Calculated properties

At the HSE12s level, Zr2Ru3PdSi3 in Amm2 shows a D(E) averaged from about 0.2 eV below to about 0.2 eV above E_F of 0.499 states/eV per atom.
According to PBEsol, orthorhombic Ba2AuSe in Cmcm has a D(E) averaged from about 0.4 eV below to about 0.4 eV above E_F of 0.574 states/eV per atom.
According to HSEsol, the (10-10) trigonal PbAl2ZrO6 surface in P-3m1 (film thickness 11.9 Å) has a calculated bandgap energy of 3.06 eV.
According to rVV10, neutral interstitial Sb in rhombohedral Sb3Se2 in R-3m (antimony-rich, 35 atoms/cell) has a formation energy of 0.66 eV.
According to HSE06, triclinic SnGeSe4 in P1 has a calculated largest E_g near the Fermi energy of 2.370 eV and a calculated electronic gap between occupied and empty levels of 2.370 eV.
At the r2SCAN+rVV10 level, the (110) cubic Mn2IrAl surface in F-43m (film thickness 4.1 Å) shows an E_vac − E_F of 4.27 eV.
According to r2SCAN+D3(BJ), the (10-10) rhombohedral CaPd4Ga2Al surface in R-3m (film thickness 6.2 Å) (remark: doubtful: it includes the strain energy of another functional's geometry) has a surface formation energy of 1.61 J m-2.
According to SG4, the (110) tetragonal AgCu4Zn5 surface in P4/mmm (film thickness 4.0 Å) (remark: doubtful) has a D(E) averaged from about 0.2 eV below to about 0.2 eV above E_F of 0.339 states/eV per atom.
At the HSE12s level, the (11-20) surface of LaYAsSb in R3m (6.5 Å film) (remark: doubtful: it includes the strain energy of another functional's geometry) shows a surface formation energy of 1.21 J m-2.
At the HSE06 level, the (10-10) rhombohedral CaMgSc2Zn4 surface in R-3m (film thickness 4.1 Å) shows a D(E) averaged from about 0.2 eV below to about 0.2 eV above E_F of 0.722 states/eV per atom.
According to r2SCAN+rVV10, Ru4NiAl3Ge2 in C2/m (remark: doubtful: it includes the strain energy of another functional's geometry) has a mixing energy relative to Ru4NiGe5 and Ru4NiAl5 in the C2/m structure of -77.31 meV per atom.
According to LDA, tetragonal SrLa2Ag in P4mm has a D(E) averaged from about 0.4 eV below to about 0.4 eV above E_F of 1.241 states/eV per atom.
At the r2SCAN+SOC level, a neutral Au vacancy (next to 4 Au, 3 Cu and 5 Pd) in monoclinic Pd3Au4Cu in C2/m (32-atom supercell, referenced to the pure elements) (remark: doubtful: it includes the strain energy of another functional's geometry) shows a formation energy of 1.37 eV.
According to r²SCAN, a neutral Ca vacancy in Ca2VO3 in Immm (36-atom cell) has a total magnetization of the cell of 2 Bohr magnetons and a maximum local spin moment of 2.364 Bohr magnetons.
According to r2SCANh, a Cd dopant on a Zn site (site 4 of 4) in monoclinic HgZn2SeTe2 in Pm (x_Cd = 25%) has a calculated largest E_g near the Fermi energy of 0.966 eV and a calculated electronic gap between occupied and empty levels of 0.966 eV.
According to SevenNet-0 (machine-learned potential), neutral Ta on the Mo site in hexagonal VMo2TaS8 in P-6m2 (36-atom supercell, referenced to the pure elements) (remark: doubtful: it includes the strain energy of another functional's geometry) has a formation energy of -0.46 eV.
At the HSE06 level, Si4CGe3 in P-4m2 shows a D(E) averaged from about 0.4 eV below to about 0.4 eV above E_F of 0.031 states/eV per atom.
According to PBEsol, tetragonal BaNi2P4 has a volume per atom of 17.2 A^3/atom.
According to r²SCAN, orthorhombic indium(III) oxide (In2O3) in Pbcn has an a-axis lattice constant of 7.991 Å, a b-axis length of 5.527 Å, a lattice parameter c of 5.621 Å, a ρ_calc of 7.427 g/cm³, an average nearest-neighbour interatomic distance of 2.146 Å and a min. internuclear distance of 2.139 Å. Experimentally, it has a = 7.929, b = 5.482, c = 5.59 Å (powder, on the paper's own axes). Experimentally, In2O3 (bcc, Ia-3) has a density of 7.18 g/cm³.
At the r²SCAN level, the (11-20) surface of Hf2ZrNbN4 in R-3m (7.9 Å film) shows an average nearest-neighbour interatomic distance of 2.138 Å, a film thickness (nucleus to nucleus) of 6.392 Å and a min. internuclear distance of 2.049 Å.
According to HSE06, a P dopant on an O site (2-fold site) in weberite-type calcium pyroantimonate (sublattice concentration 1/28) has an a-axis lattice constant of 7.431 Å, a b-axis length of 10.32 Å, a lattice parameter c of 7.496 Å, a mean distance between the dopant and its 2 nearest neighbours of 2.376 Å and a volumetric strain based on volume per atom of 3.019 %.
According to MACE-MPA-0 (machine-learned potential), orthorhombic IrRh2Al4 in Cmmm has a compression modulus of 176 GPa.
At the HSEsol level, the (100) tetragonal La6AgGa surface in I4/mmm (film thickness 13.3 Å) shows a calculated bandgap energy of 0.00 eV.
At the PBEsol level, the (010) monoclinic SrZn2F6 surface in C2/m (film thickness 6.0 Å) shows a calculated minimum direct energy gap of 4.609 eV.
According to vdW-DF-cx, tetragonal Sc3Au4 in I4/mmm (remark: doubtful: the average over energy may be far from the value at the Fermi level itself, and can even change the other way) has a D(E) averaged from about 0.4 eV below to about 0.4 eV above E_F of 0.716 states/eV per atom.
According to HSE06, the (100) surface of V8Mo3 in C2/m (10.7 Å film) has a D(E) averaged from about 0.2 eV below to about 0.2 eV above E_F of 0.779 states/eV per atom.
According to PBEsol, neutral Zn on the N site in tetragonal AcZn2VN4 in I-42m (32-atom supercell, referenced to the pure elements) has a formation energy of 3.97 eV.
According to HSE06, a neutral La vacancy in La2TeH4 in R-3m (49-atom cell) has a calculated largest E_g near the Fermi energy of 2.413 eV and a calculated electronic gap between occupied and empty levels of 0.000 eV.
At the LDA level, a 2D form of rhombohedral CdAt2 in R-3m (layer number N = 1) shows an E_form of -0.56 eV/atom.
According to vdW-DF3-opt2, a B dopant on a Li site in ferroelectric lithium tantalate (sublattice concentration 1/8) has an energy of substitution of 4.00 eV.
According to r2SCAN-L, neutral In on the Se site (3-fold site) in tetragonal Ir4InSe8 in I-4m2 (26-atom supercell, referenced to the pure elements) (remark: doubtful: it includes the strain energy of another functional's geometry) has a formation energy of 0.92 eV.
According to r²SCAN, cubic Mg2NH in Fd-3m has a volume per atom of 11.0 A^3/atom.